compound, space group, case, functional, result, observed
SrSbAsO6, "P312, #149", -, DFT (r2SCAN), length of lattice vector a 5.091 Å; unit cell dimension c 5.426 Å; ρ 5.184 g/cm^3; mean NN distance 1.942 Å, -
Zn4SnSiO8, "P3m1, #156", -, hybrid DFT (HSE06), length of lattice vector a 6.092 Å; unit cell dimension c 5.067 Å; ρ 5.468 g/cm^3; mean NN distance 1.864 Å, -
K2Ga2As3, "P21/c, #14", +1.5% uniaxial strain along [100], hybrid DFT (HSE06), length of lattice vector a 14.06 Å; cell length b 6.767 Å; unit cell dimension c 15.73 Å; ρ 3.927 g/cm^3; mean NN distance 2.706 Å; distance from potassium to the closest atom in its first coordination shell 3.183 Å, "K2Ga2As3 (P21/c): a = 13.782, b = 6.739, c = 15.644 Å (diffraction structure determination, on the paper's own axes)"
Sc8C4S2TeSe, "Imm2, #44", -, DFT-PBEsol, length of lattice vector a 3.445 Å; cell length b 24.55 Å; unit cell dimension c 5.975 Å; ρ 4.459 g/cm^3; mean NN distance 2.413 Å, -
TaNiGa, "Cmcm, #63", -3% biaxial strain in the (010) plane, DFT (r2SCAN), length of lattice vector a 3.848 Å; cell length b 11.38 Å; unit cell dimension c 3.802 Å; ρ 12.34 g/cm^3; mean NN distance 2.509 Å; distance from tantalum to the closest atom in its first coordination shell 2.579 Å, -
Tl2CrF6, "P-3m1, #164", -, DFT-PBEsol, length of lattice vector a 5.782 Å; unit cell dimension c 4.812 Å; ρ 6.851 g/cm^3; mean NN distance 2.074 Å, -
V3Cr3Ge2, "R32, #155", +0.8% biaxial strain in the (0001) plane, DFT (r2SCAN), length of lattice vector a 6.598 Å; unit cell dimension c 7.981 Å; ρ 7.518 g/cm^3; mean NN distance 2.388 Å; distance from chromium to the closest atom in its first coordination shell 2.323 Å; longest center-to-vertex distance in the Cr coordination polyhedron 2.873 Å, -
WNi8, "I4/mmm, #139", -, DFT (r2SCAN), length of lattice vector a 7.461 Å; unit cell dimension c 3.535 Å; ρ 11.03 g/cm^3; mean NN distance 2.480 Å; distance from tungsten to the closest atom in its first coordination shell 2.494 Å; longest center-to-vertex distance in the W coordination polyhedron 2.497 Å, -
LaYPt4Ni6, Immm, no spin, DFT-PBEsol, length of lattice vector a 5.084 Å; cell length b 8.232 Å; unit cell dimension c 8.811 Å; ρ 12.25 g/cm^3; mean NN distance 2.585 Å, -
InBr3, -, ultrathin sheet, hybrid DFT (HSE06), length of lattice vector a 6.846 Å; mean NN distance 2.694 Å; thickness d from the bottommost to the topmost atom 3.098 Å, -
AlB2-type CrB2, "P6/mmm, #191", +1% biaxial strain in the (0001) plane, DFT-PBEsol, length of lattice vector a 2.982 Å; unit cell dimension c 2.876 Å; ρ 5.519 g/cm^3; mean NN distance 1.896 Å; distance from chromium to the closest atom in its first coordination shell 2.243 Å; longest center-to-vertex distance in the Cr coordination polyhedron 2.243 Å, "unstrained CrB2 (AlB2 type, P6/mmm): a = 2.97, c = 3.074 Å; unstrained CrB2 (P6/mmm): density 5.2 g/cm³"
Pu2SOF2, "P-4m2, #115", P-4m2 order with 100% unlike pairs, DFT-PBEsol, length of lattice vector a 4.118 Å; unit cell dimension c 5.890 Å; ρ 9.547 g/cm^3; mean NN distance 2.500 Å, -
Na2Li2MgZnTe4, "Cm, #8", +3.6% uniaxial strain along [010], hybrid DFT (HSE06), length of lattice vector a 17.06 Å; cell length b 4.697 Å; unit cell dimension c 7.775 Å; ρ 3.946 g/cm^3; mean NN distance 2.805 Å; distance from sodium to the closest atom in its first coordination shell 3.106 Å, -
MoPt3, R-3m, -, DFT (r2SCAN), length of lattice vector a 2.775 Å; unit cell dimension c 27.51 Å; ρ 18.50 g/cm^3; mean NN distance 2.738 Å, -
Lu4AsTe3, "Cmmm, #65", at 1.5 GPa, DFT (r2SCAN), length of lattice vector a 8.446 Å; cell length b 11.85 Å; unit cell dimension c 4.146 Å; ρ 9.267 g/cm^3; mean NN distance 2.857 Å; distance from tellurium to the closest atom in its first coordination shell 2.967 Å, -
InAu2Sb, "Pm, #6", -, DFT (r2SCAN), length of lattice vector a 4.134 Å; cell length b 3.952 Å; unit cell dimension c 5.582 Å; ρ 11.85 g/cm^3; mean NN distance 2.803 Å, -